Simulation summary

Cs3Rb4Ba2Ni [C2/m] by DFT-r2SCAN => volume 85.3 Å³ per atom
Cs4BiBr3 [Imma, No. 74] by HSE06+D3 => volume 39.7 Å³ per atom
Cs2MnCl5 [P4/mmm] by r²SCAN+U+rVV10 => volume 32.3 Å³ per atom
Eu2HCl4 [R-3m] by DFT-r2SCAN => volume 24.2 Å³ per atom
Ce2Pt2In [P4/mbm, No. 127] by DFT-r2SCAN => volume 23.6 Å³ per atom
Co5ZnAl4 [C2/m] by DFT-r2SCAN => volume 11.3 Å³ per atom
Cs3Ti4F16 [C2/m, No. 12] by DFT-r2SCAN => volume 18.7 Å³ per atom
Mn3P [I-4, No. 82] by DFT-r2SCAN => volume 13.0 Å³ per atom [observed: volume 12.13 Å³/atom (diffraction)]
Bi2Ge2O7 [P-1, No. 2] by DFT-r2SCAN => volume 14.7 Å³ per atom
ThI3Cl [P41, No. 76] by r²SCAN+rVV10 => volume 36.0 Å³ per atom
NaTlZr2Se5 [P21/m, No. 11], spin-unpolarized by r²SCAN+rVV10 => volume 27.2 Å³ per atom
ThMn2Cu2 [I4/mmm, No. 139] by DFT-r2SCAN => volume 18.0 Å³ per atom
Cs2S [P63/mmc] by HSE06+D3 => volume 42.3 Å³ per atom [observed: Cs2S (Pnma): volume 39.93 Å³/atom (diffraction)]
Li2NiFe3F12 [P2] by r²SCAN+U => volume 11.0 Å³ per atom
TiVO4 [Cmmm] by r²SCAN+U => volume 10.1 Å³ per atom
PON [C2, No. 5] by r²SCAN+rVV10 => volume 15.0 Å³ per atom
farringtonite-type Co3(PO4)2 by r²SCAN+U => volume 12.4 Å³ per atom [observed: volume 12.29 Å³/atom (diffraction)]
CdTiO3 [Pna21] by DFT-r2SCAN => volume 11.0 Å³ per atom [observed: volume 11.03 Å³/atom (diffraction)]
Ti6PdSb2 [P-62m] by DFT-r2SCAN => volume 18.0 Å³ per atom
Cs2AuSb [Cmcm, No. 63] by DFT-r2SCAN => volume 42.9 Å³ per atom
CsAlMo2O8 [P-3m1, No. 164] by DFT-r2SCAN => volume 18.1 Å³ per atom [observed: volume 17.87 Å³/atom (diffraction)]
MnFe7N [I-4m2, No. 119] by DFT-r2SCAN => volume 11.5 Å³ per atom
BaS3 [P-421m, No. 113] by r²SCAN+rVV10 => volume 24.6 Å³ per atom [observed: BaS3 (P21212): volume 24.16 Å³/atom (diffraction)]
Ta4W4Mo [P-3m1] by DFT-r2SCAN => volume 16.6 Å³ per atom
Li2ZnO2 [I41/acd, No. 142] by DFT-r2SCAN => volume 9.3 Å³ per atom
Ca3CrSbO3 [P63/m] by r²SCAN+rVV10 => volume 18.0 Å³ per atom
Ti2ReNi [Fm-3m, No. 225] by DFT-r2SCAN => volume 14.2 Å³ per atom
CsNbN2 [Fd-3m] by DFT-PBE => volume 22.4 Å³ per atom
BaPd2Sb2 [I4/mmm, No. 139] by DFT-PBE => volume 25.5 Å³ per atom
AcNi2Al5 [Immm, No. 71] by DFT-r2SCAN => volume 17.6 Å³ per atom
MgBeSiC2 [P3m1, No. 156] by DFT-r2SCAN => volume 9.5 Å³ per atom
KSrNbTcO6 [F-43m, No. 216] by r²SCAN+rVV10 => volume 12.5 Å³ per atom